Simulation summary

1. Cu3CdZn2S6 in P3m1: HSE06 hybrid DFT (remark: doubtful: it includes the strain energy of another functional's geometry) ΔEf -0.41 eV atom⁻¹
2. La2GaAl2Ge in Amm2, orthorhombic: MACE-MPA-0 (machine-learned potential) cell volume per atom 24.1 Å^3/atom
3. L21 TiNi2Ga: HSE12s cell volume per atom 12.3 Å^3/atom [experimental value: volume 12.71 Å³/atom (diffraction)]
4. Rb2PdF2Cl2 in Pmm2: DFT (PBEsol) static dielectric constant ε0 5.4